Calculated properties

the reaction CH2NCCH* → CHCN* + CH2* on Al/Cu-terminated θ-CuAl2(101); harmonic transition-state theory on rev-vdW-DF2 (remark: this method missed its lab check on barriers); log10 k_f(200 °C) in s⁻¹ 2.8; log10 k_f(300 °C) in s⁻¹ 4.7; log10 k_f(400 °C) in s⁻¹ 6.0; log10 of the reverse rate constant in s⁻¹ at 300 °C, per site at unit coverages -0.9; log10 γ at 300 °C, γ = reaction probability per gas-surface collision 0.0
beta-Ga2O3 in C2/m, Fe on Ga's site next to Mg on Ga's site, charge 0, spin 2, on the Ga site with 6 O at a mean 2.00 Å and the Ga site with 6 O at a mean 2.00 Å, about C1 symmetry, nucleus: Mg with 6 O at 1.99 to 2.16 Å, part of the defect, 3.05 Å from the atom with the most spin; r2SCAN on HSE06 geometries (remark: the isotropic part lacks core polarization); isotropic hyperfine constant a(²⁵Mg) -0.58 MHz; ²⁵Mg axial hyperfine parameter b (A∥ = a + 2b) -0.21 MHz
gaseous MoMe, name: methylmolybdenum; G0W0@ωB97X-D3(BJ)//ωB97X-D3(BJ) (remark: not checked against measurements); binding energy of occupied level 7, counted from the highest, with levels of like energy grouped 21.0 eV
the reaction (CH3)3CNH2* → CH3C(CH2)(CH3)NH2* + H* on Rh(111) precovered with 7.9 CO per nm², 1.01 nm² cell; rev-vdW-DF2 (remark: this method missed its lab check on clean surfaces' barriers); activation energy (E_a) relative to the adsorbed reactant state 0.68 eV; change in transition-state energy from the clean surface, with both energies relative to the gas -0.26 eV
2H-tungsten diselenide, (Nb_W + P_Se) complex, 2H polytype, at the measured lattice, charge 0, Cs symmetry, local vibrational mode: the 2nd highest of 3; r2SCAN meta-GGA; fractional contribution of the defect's phosphorus atom to the kinetic energy of the mode 0.79; kinetic energy distribution (KED) fraction for one niobium atom 2.42 Å from the defect's phosphorus 0.10; kinetic energy distribution (KED) fraction for one tungsten atom 2.37 Å from the defect's phosphorus 0.08; angle between the c axis and the displacement of the defect P atom 43 °
a-In–Ga–Zn–O with cation ratio In:Ga:Zn = 1:3:2, O atom (bonded to 1 In, 1 Ga and 1 Zn; 2.85 Å from the defect) at an O vacancy holding one H (charge +1; as H on metal; the missing O was bonded to 2 In and 1 Ga; nearest metals In at 1.9 Å, In at 2.1 Å, Ga at 2.8 Å, Zn at 3.3 Å and Ga at 3.4 Å); HSE06 on r2SCAN geometries (remark: such values missed their lab check; a learned potential made the glass); C_Q (e²qQ/h) of ¹⁷O 5.35 MHz
NbB2 (niobium diboride) in P6/mmm; RPBE on rescaled r2SCAN geometries; ΔH_f -0.7 eV atom⁻¹; vs experiment: formation enthalpy -255.9 kJ/mol (298 K, fluorine bomb calorimetry)
clean rutile TiO2(110) surface, reaction Ti* + 2 Zn(CH3)2(g) → [2 Zn in Ti's place]* + Ti(CH3)4(g) at a top Ti atom (originally bonded to 5 O), 1.15 nm^2 surface supercell; RPBE//r2SCAN+rVV10 (remark: not checked against measurements; sensitive to the slab's thickness); ΔE of the conversion reaction 4.81 eV